First-principles data

Task: estimate the r2SCAN+D3(BJ) result for Ag2NaPCl6 [R3, no. 146] (remark: doubtful).
Answer: average volume per atom 28.2 Å³ per atom

Task: estimate the hybrid DFT (HSE06) result for α-magnesium sesquicarbide (+1% equibiaxial strain in (001)).
Answer: average volume per atom 12.7 Å³ per atom

Q: What does PET-OMat-S (machine-learned potential) give for RhCo2Ni8 [C2/m] (-2.4% biaxial strain in the (010) plane, other dimensions held)?
A: The energy difference ΔE with respect to the unstrained lattice is 17.52 meV atom⁻¹ and the ⟨σ_∥⟩ (tension positive) is -11.13 GPa.

Q: What does DFT (r2SCAN) give for Pb2Sr3O7 [I4/mmm, no. 139] (remark: doubtful: two programs disagree under PBEsol)?
A: The orientationally averaged effective hole mass (harmonic average) is 0.932 m_e.

Q: What does DFT (PBEsol) give for PtAgF6 [R-3]?
A: The average volume per atom is 13.7 Å³ per atom.

Task: estimate the SevenNet-l3i5 (machine-learned potential) result for Pt4Hf2Mg2SbAs3 [C2, no. 5] (-0.8% equibiaxial strain in (001)).
Answer: energy difference ΔE with respect to the unstrained lattice 1.129 meV atom⁻¹ and ⟨σ_∥⟩ (tension positive) -1.115 GPa

Q: What does PET-MAD-S 1.6 (machine-learned potential) give for W2Ta5 [R-3m, no. 166]?
A: The Hill shear modulus is 48.29 GPa, the Young's modulus E in the Hill approximation is 131.6 GPa, the C11 is 231.1 GPa, the C12 is 127.8 GPa, the C13 is 117.2 GPa and the C33 is 246.9 GPa.

Task: estimate the r2SCAN+D3(BJ) result for PtHf2S6 [R-3, no. 148] (P = 2 GPa).
Answer: lowest photon energy hν with α ≥ 10 μm⁻¹ 1.784 eV, R at 589 nm 39.07 %, RI at 193 nm 2.071 and imaginary part of the refractive index at 193 nm 1.448

Q: What does hybrid DFT (HSE06) give for CsICl6 [R-3, no. 148] (biaxially strained by -4.5% in the (0001) plane, cell otherwise fixed)?
A: The lowest photon energy hν with α ≥ 10 μm⁻¹ is 3.330 eV, the R at 589 nm is 14.58 %, the RI at 589 nm is 2.235, the imaginary part of the refractive index at 589 nm is 0.000, the RI at 193 nm is 0.597 and the imaginary part of the refractive index at 193 nm is 1.813.

Task: estimate the vdW-DF2 result for Pd5AuSn3 [P63/mcm] (at 2.5 GPa).
Answer: theoretical band gap 0.00 eV

Task: estimate the LAK result for Ag2AsOF5 [Imm2, no. 44] (remark: doubtful: it includes the strain energy of another functional's geometry).
Answer: E_f -1.76 eV atom⁻¹

Q: What does PBEsol+DMFT give for Fe7Mn [I4/mmm, no. 139]?
A: The largest screened d-shell local moment in the paramagnetic phase is 1.835 μB and the largest equal-time local magnetic moment of any d shell is 2.630 μB.

Task: estimate the DFT (PBEsol) result for CaSr2B6O12 [R-3, no. 148].
Answer: conduction-band effective mass 0.54 m_e

Measurements on C34H42N6NiS4 (P-1) find a volume of 10.96 Å³/atom (296 K, diffraction).
Task: estimate the r2SCAN+rVV10 result for C34H42N6NiS4 [P-1] (remark: doubtful: the cell isn't fully relaxed).
Answer: average volume per atom 10.0 Å³ per atom

Q: What does hybrid DFT (HSE06) give for ZrBi2SnO6 [R3, no. 146] (+3% [0001]/[1-100] shear strain)?
A: The theoretical band gap is 2.60 eV.

In the lab, unstrained CdSe (wurtzite, P63mc) shows an electron mass of 0.13 m_e (300 K).
Q: What does DFT (PBEsol) give for cadmoselite (cadmium selenide) (+1.2% uniaxial strain parallel to [1-100])?
A: The conduction-band effective mass is 0.05 m_e.

Q: What does PBE+U give for Zn5Ni5Eu2 [Pmmm, no. 47]?
A: The average volume per atom is 16.1 Å³ per atom.

Q: What does vdW-DF3-opt1 give for Al4PtRu2 [R-3m, no. 166]?
A: The density of states within about 0.2 eV of the Fermi energy is 0.431 states/eV per atom.

Task: estimate the BEEF-vdW result for WNb4Se10 [R3m, no. 160].
Answer: theoretical band gap 0.00 eV

Task: estimate the WC result for PtHfGe [P6_3mc, no. 186] (remark: doubtful: it includes the strain energy of another functional's geometry).
Answer: E_f -0.91 eV atom⁻¹

Task: estimate the hybrid DFT (HSE06) result for LaLi3Al2 [P6/mmm].
Answer: average volume per atom 21.1 Å³ per atom

Task: estimate the DFT-LDA result for GaIn5N5As [Cm, no. 8] (+1% equibiaxial strain in (001)).
Answer: density of states within about 0.4 eV of the Fermi energy 0.069 states/eV per atom

Task: estimate the DFT (r2SCAN) result for gamma-brass In4Cu9 (P = 7.5 GPa).
Answer: density of states within about 0.4 eV of the Fermi energy 0.173 states/eV per atom

Task: estimate the DFT (PBEsol) result for Sr2Ba2Se3Te [Pmmm, no. 47] (+1% equibiaxial strain in (001)).
Answer: theoretical band gap 1.67 eV